DFT results

* Cu2GaPdSc4 (R-3m), -0.5% biaxial strain in the (11-20) plane: PBEsol volume per atom 17 A^3/atom
* NO3Sr2Ta (Immm), +3% biaxial strain in the (001) plane: PET-OMat-S (machine-learned potential) volume per atom 16 A^3/atom
* RhTeZn (F-43m): LAK (remark: doubtful: the k-mesh, or the interpolation on it, may be too coarse) density of states N(E) averaged over approximately EF ± 0.2 eV 0.445 states/eV per atom
* AuCu3-type Al3U: LDA (remark: not the ground state) density of states N(E) averaged over approximately EF ± 0.2 eV 1.556 states/eV per atom, degree of spin polarisation around EF 31.35 %, maximum spin magnetic moment on a single atom 1.650 μ_B
* Al3Mn2Pd (P4/mmm), no spin: MS-PBEl density of states N(E) averaged over approximately EF ± 0.4 eV 1.037 states/eV per atom
* Ag9FeZn2 (P4/mmm): PBEsol ΔHf 0.1 eV atom⁻¹
* CrO2PSr (P4/mmm), at 4 GPa: MS2 volume per atom 14 A^3/atom
* Au2CoSn (F-43m): AM05 density of states N(E) averaged over approximately EF ± 0.2 eV 0.891 states/eV per atom, Fermi velocity averaged over the Fermi surface 3.265 10⁵ m/s, degree of spin polarisation around EF -61.88 %, maximum spin magnetic moment on a single atom 1.371 μ_B
* ThCr2Si2-type BaRh2As2 (I4/mmm), +2% uniaxial strain along [001]: r²SCAN volume per atom 22 A^3/atom
* SSe7Sn3V (P3m1): r2SCAN+D3(BJ) theoretical density 5.622 g/cm^3, mean NN distance 2.640 angstrom, unit cell dimension a 3.737 angstrom, c 24.23 angstrom, ⟨d⟩ from the V site to its 6 NNs 2.561 angstrom
* O6SSrZr (P312): PBEsol ΔHf -2.3 eV atom⁻¹
* Pb5Hf3Ti2O15 (R3m), at 5 GPa: HSE06 volume per atom 13 A^3/atom
* Ca2Ag2PbSn3 (Cm), at 0.5 GPa: SOGGA density of states N(E) averaged over approximately EF ± 0.2 eV 0.345 states/eV per atom
* F2O6ScSe2Y (Pm), +1.6% biaxial strain in the (010) plane: r²SCAN elastic strain energy 3.474 meV/atom, mean biaxial stress (tension positive) 2.592 GPa
* AuPd4Sb (R-3m): PET-MAD-S 1.6 (machine-learned potential) ΔHf -0.1 eV atom⁻¹
* Al5AsGaN5 (P1), +2.4% biaxial strain in the (001) plane, other dimensions held: DD-PBE0 calculated minimum direct band gap 1.991 eV
* AgBiCl6Cs2 double perovskite: HSE06 calculated Eg 2.9 eV [experiment: band gap = 2.77 eV (double perovskite)]
* Co8Mo3Ti (P3m1): PBEsol volume per atom 12 A^3/atom
* C5FeTe5 (C2/c): TPSSh calculated minimum direct band gap 1.206 eV
* Bi2NiRuTi2 (I-42d), +0.8% biaxial strain in the (001) plane: HSE06 volume per atom 19 A^3/atom
* V3S2Te4 (P3m1), spins alternating (11-20) planes: HSE06 maximum spin magnetic moment on a single atom 1.387 μ_B
* Gd3Pt2In3 (P-62m): SevenNet-0 (machine-learned potential) (remark: without LO-TO splitting) highest Γ-point phonon frequency 131 cm-1
* MnIn2SnO6 (R3): r2SCAN-L density of states N(E) averaged over approximately EF ± 0.2 eV 0.205 states/eV per atom, degree of spin polarisation around EF 97.77 %, maximum spin magnetic moment on a single atom 4.498 μ_B
* Ir3PtSi4Zr2 (P-4m2): r²SCAN bulk modulus K 220 GPa
* Ge2Ni (Cmce), +1% biaxial strain in the (010) plane: r²SCAN volume per atom 15 A^3/atom
* Al5CuRh4 (P4/mmm): SOGGA11 density of states N(E) averaged over approximately EF ± 0.2 eV 0.261 states/eV per atom, Hill shear modulus 86.28 GPa, E_VRH 221.0 GPa, elastic stiffness c11 283.1 GPa, elastic stiffness c12 114.2 GPa, elastic stiffness c13 120.6 GPa
* Al6CuIr3 (P3m1): MACE-MPA-0 (machine-learned potential) bulk modulus K 156 GPa
* Ag2P2Se7 (C2/m): BEEF-vdW (remark: doubtful: it includes the strain energy of another functional's geometry) ΔHf 0.2 eV atom⁻¹
* Cd2GeSe4 (I-42m): r²SCAN bulk modulus K 30 GPa
* Nb3Sb (Pm-3n): TPSS volume per atom 18 A^3/atom [experiment: volume = 18.19 Å³/atom (diffraction)]
* WSn3S2Se6 (P3m1): HSE06 (remark: doubtful: it includes the strain energy of another functional's geometry) ΔHf -0.1 eV atom⁻¹
* BaFeHfLaO6 (I-4): r²SCAN (remark: not the ground state) theoretical density 7.602 g/cm^3, mean NN distance 2.155 angstrom, unit cell dimension a 5.685 angstrom, c 8.200 angstrom